DFT results

PBE0 gives C15 LaRu2 (space group Fd-3m) a formation energy from the elements of -0.1 eV/atom.

LAK gives A15 V3Ge (space group Pm-3n, No. 223) a volume per atom of 14 Å³/atom. When it is measured, the volume is 13.61 Å³/atom (diffraction).

r²SCAN+U gives szomolnokite (FeSO4·H2O) (space group C2/c, No. 15) a spin moment at the Fe site of 3.47 μ_B.

MS2 gives defect chalcopyrite cadmium indium telluride (space group I-4, No. 82) a formation energy from the elements of -0.3 eV/atom.

revPBE predicts that NaSmP2S6 (space group P21/c, No. 14) has a formation energy from the elements of -0.9 eV/atom.

revPBE+D3 gives Pd2Al (space group Pnma) a formation energy from the elements of -0.8 eV/atom.

DFT-r2SCAN gives alpha-KNO3 (space group Pnma) a volume per atom of 16 Å³/atom. In experiments on KNO3 (Pnma), the volume is 15.96 Å³/atom (298 K, diffraction).

vdW-DF2 gives Lu (space group P63/mmc) an elastic stiffness coefficient c33 of 91.4 GPa, an elastic stiffness coefficient c44 of 28.5 GPa and an elastic stiffness coefficient c66 of 29.1 GPa. As measured, Lu (P63/mmc) has a C33 of 80.9 GPa (295 K, measured values compiled by Hearmon), a C44 of 26.79 GPa (hcp, single crystal, 300 K) and a C66 of 28.5 GPa (hcp, single crystal, 147.4 K).

DFT-HSE06 predicts that spinel FeCr2S4 (space group Fd-3m) has a Debye temperature θD of 414 K. In the lab, it shows a Debye temperature of 250 K (cubic spinel, Moessbauer Debye temperature, Moessbauer spectroscopy).

DFT-r2SCAN gives Cu2Sb-type dimanganese antimonide a cohesive energy of 3.16 eV/atom.

DFT-r2SCAN predicts that L12 PdAu3 (space group Pm-3m) has a volume per atom of 17 Å³/atom.

DFT-HSE06 predicts that rock-salt RbF (space group Fm-3m) (on the r2SCAN structure) has a computed band gap of 7.6 eV. When it is measured, the optical gap is 9.5 eV (lowest absorption peak).

r²SCANh gives Ag2Nb(S2)(P2S6) (space group Pnma) a computed band gap of 2.6 eV.

DFT-r2SCAN gives chalcopyrite AgAlSe2 (space group I-42d) a formation energy from the elements of -0.7 eV/atom.

SCAN predicts that vulcanite copper monotelluride (space group Pmmn, No. 59) has a lattice parameter along the a axis of 3.214 Å, a b-axis lattice constant of 3.942 Å and a lattice parameter c of 7.321 Å. In experiments on it, a = 3.149, b = 4.086, c = 6.946 Å (on the paper's own axes).

DFT (LDA) gives Lu5Sn3 (space group P63/mcm) a formation energy from the elements of -0.7 eV/atom.